DFT results

crystal  symmetry  system  expt.  method  remark  result
Ga6P5As  P-4m2  -  -  DFT-LDA  -  energy of formation -0.40 eV per atom
BaSnTi2O7  Imma  -  -  SevenNet-0 (machine-learned potential)  -  lowest optical phonon at the zone centre (negative if imaginary) -247.9 cm⁻¹
Mo3ReS8  Pmm2  -1% biaxial strain in the (010) plane  -  GFN1-xTB (tight binding)  doubtful: it relaxed to a cell whose proportions differ from the given one's by over 8%  volume 17.4 Å³ per atom
Janus PtSSe  -  -  -  vdW-DF-cx  -  density of states at the Fermi level 0.123 states/eV per atom; shear modulus (Hill average) 36.26 GPa; Young's modulus (Hill average) 89.15 GPa; elastic constant C11 193.8 GPa; elastic constant C12 64.90 GPa; elastic constant C13 37.99 GPa
ScTaO4  Cmmm  -  -  DFT (PBEsol)  -  lattice constant a 6.660 Å; lattice constant b 6.852 Å; lattice constant c 3.112 Å; density 6.780 g/cm³; mean distance to the nearest neighbour 1.997 Å
rhombohedral BaTiO3  R3m  +1.6% biaxial strain in the (0001) plane  unstrained BaTiO3 (R3m): volume = 12.84 Å³/atom (diffraction)  DFT-LDA  -  volume 12.6 Å³ per atom
CaMnBi2  I-4m2  +4.5% uniaxial deformation along [100]  -  DFT (PBEsol)  -  lattice constant c 20.79 Å; density 8.042 g/cm³; mean distance to the nearest neighbour 3.019 Å; shortest distance from Bi to its first shell of neighbours 2.765 Å; longest distance from Bi to its first shell of neighbours 3.450 Å; mean transverse strain -1.415 %
Zn3CS  P3m1  -  -  MACE-MPA-0 (machine-learned potential)  -  lowest optical phonon at the zone centre (negative if imaginary) -45.96 cm⁻¹